Simulation summary

Mg₄In₄Ga (space group No. 8) | MACE-MPA-0 (machine-learned potential) (remark: doubtful: the cell and its end members may not have kept one structure) | energy of mixing from Mg8Ga and In8Ga in the I4/mmm structure: -53.66 meV/atom
Mg₂Pt₄Pd₂B, film, in (101) orientation,, about 9 Å thick ({111} on the underlying cubic axes), with Hg for the outermost Mg | PBEsol | mean distance to the nearest neighbour: 2.233 Å | height between the outermost atoms: 7.540 Å | distance from a replaced site to the nearest atom of the rest of the film: 2.826 Å
Ti₅TaRu₆ (space group No. 71) | r²SCAN | density of states within about 0.4 eV of the Fermi level: 0.381 states/eV per atom
Nb₃MoCo₈ (space group No. 156) | PBEsol | density of states within about 0.4 eV of the Fermi level: 1.506 states/eV per atom | spin polarisation near the Fermi level: -4.72 % | largest spin moment on one atom: 0.489 μB
HfZrCS (space group R3m), neutral C vacancy, 28-atom cell | r²SCAN | density of states within about 0.4 eV of the Fermi level: 0.316 states/eV per atom
Mg₂InCr₃S₈ (space group No. 166), phosphorus substituting for sulfur (PS) (next to 3 Cr and 1 Mg), 1 in 16 | r²SCAN+rVV10 (remark: not the ground state) | net spin moment of the cell: 17 μB | largest spin moment on one atom: 2.895 μB
FeAl (space group Pm-3m), Pt substituting for Fe, 6.25% Pt | PBEsol+DMFT (remark: doubtful: the result may owe much to the strain of another method's geometry) | largest lasting moment of a d shell in the paramagnet: 0.832 μB | largest instantaneous moment of a d shell: 1.841 μB
Pt5Se4 (space group P21/c) | PBEsol | volume: 18 Å³/atom; vs measured: volume = 18.35 Å³/atom (diffraction)
PtNi2Sn4 (space group R-3m), neutral Pt-on-Sn antisite (10-fold site), 28-atom cell, from the pure elements | PBEsol | defect formation energy: 0.4 eV
Y₂NiGa (space group No. 123) | BEEF-vdW | density of states within about 0.4 eV of the Fermi level: 0.660 states/eV per atom
post-perovskite NaZnF₃ (space group No. 63) | HSE06 | computed widest gap near the Fermi level: 6.687 eV | computed gap between filled and empty levels: 6.687 eV
Hf2TiSe6 (space group P-31m) | HSE06+D3 | volume: 24 Å³/atom